LDA gives KRbSn2O3 (space group R-3m) (-0.8% biaxial strain in the (0001) plane) an out-of-plane strain ε⊥ for the (0001) orientation of 0.208 %.
vdW-DF2 gives SnIn (space group Fd-3m) a mean atomic volume of 34 A^3/atom.
SevenNet-l3i5 (machine-learned potential) gives RuMoN2 (space group P3m1) a mean atomic volume of 11 A^3/atom.
LDA gives FeSi-type OsSi (space group P213) a mean atomic volume of 13 A^3/atom. Experimentally, it has a volume of 13.22 Å³/atom (diffraction).
PBE predicts that Ag2Sc2TeSe3 (space group Fmm2) has a hole effective mass (harmonic mean over directions) of 0.820 m_e.
PET-OMAD-S (machine-learned potential) gives B4N3P (space group P-43m) an estimated Vickers hardness (empirical correlation) of 36.01 GPa, a longitudinal sound speed in the polycrystalline material of 13.46 km s⁻¹, a transverse elastic wave velocity in the polycrystal of 8.502 km s⁻¹ and a Debye temperature derived from elastic moduli of 1435 K.
MACE-MPA-0 (machine-learned potential) gives titanium orthosilicate (space group I-4) an elastic tensor component C11 of 46.65 GPa, an elastic tensor component C12 of -20.12 GPa, an elastic tensor component C13 of 9.15 GPa, an elastic tensor component C33 of 48.26 GPa and an elastic tensor component C44 of 0.03 GPa.
r2SCAN+D3(BJ) gives TaWSSe3 (space group Pm) (+1.5% uniaxial strain along [100]) a d_max from W to its first coordination shell of 2.570 angstrom and an average transverse strain of -0.270 %.